Calculated properties

intermetallic Ni3Cu3Ga2 (Pmmm, No. 47)
functional: r2SCAN+rVV10
volume per atom: 11 Å³ per atom

intermetallic Fe4Ni2InGa (P-4m2, No. 115), on the lattice of Fe4Ni2AlGa
functional: r2SCAN-L
density of states within about 0.2 eV of the Fermi energy: 0.479 states/eV per atom
spin polarization near the Fermi level: -10.41 %
highest spin moment of any atom: 2.679 Bohr magnetons

intermetallic TiNb2Ru4Al (R-3m, No. 166)
functional: PET-OMat-S (machine-learned potential)
remark: without LO-TO splitting
top zone-centre optical mode: 286 cm-1

intermetallic Ru2AgCu5 (P3m1, No. 156)
functional: r2SCAN meta-GGA
enthalpy of formation: 0.2 eV/atom

intermetallic Ta4Au (Fmmm, No. 69), +1.6% biaxial strain in the (001) plane, other dimensions held
functional: MS-B86bl
calculated band gap: 0.0 eV

CuAgSbO3 (Pc, No. 7)
functional: DFT (PBEsol)
remark: doubtful
⟨ε∞⟩: 7.812
long-wavelength index of refraction (isotropic average): 2.795

Sc2NbSbO8 (Cmmm, No. 65), on the lattice of Sc2BiSbO8
functional: DFT (PBEsol)
polycrystalline transverse sound velocity: 4.237 km s⁻¹
Debye temperature derived from elastic moduli: 606.1 K

indium copper oxide InCuO (Cmme, No. 67), at 2.5 GPa
functional: DFT (PBEsol)
remark: doubtful: it relaxed to a cell whose proportions differ from the given one's by over 8%
density of states within about 0.4 eV of the Fermi energy: 0.201 states/eV per atom

Sn7Ge4Pb (P3m1, No. 156)
functional: DFT (PBEsol)
calculated band gap: 0.0 eV

potassium platinum hydride KPtH3 (P6_3/mmc, No. 194)
functional: r2SCAN meta-GGA
volume per atom: 15 Å³ per atom

Ba3SrNi2Sb2O12 (P-4m2), on the lattice of Ba3SrNi2Bi2O12
functional: v2-sregTM
total magnetic moment per atom: 0.1 μB/atom

barium bismuth niobium oxide Ba2BiNbO6 (I4/m, No. 87), on the lattice of Ba2TlNbO6
functional: TASK
calculated minimum direct energy gap: 2.802 eV
experiment: Ba2BiNbO6 (double perovskite, R-3): smallest direct gap 3.24 eV (film, UV-vis transmission and reflection)

Ga2GeN (P6_3/mmc, No. 194)
functional: MACE-MPA-0 (machine-learned potential)
bulk modulus B: 66 GPa

potassium lithium thallium arsenide KLiTlAs (R3m, No. 160)
functional: DFT (PBEsol)
Debye temperature derived from elastic moduli: 169.1 K

intermetallic CuSn4 (P3_121, No. 152)
functional: DFT (PBEsol)
enthalpy of formation: 0.0 eV/atom

Mg3ZnIn2P2N8 (P1, No. 1)
functional: r2SCAN+D3(BJ)
calculated minimum direct energy gap: 2.289 eV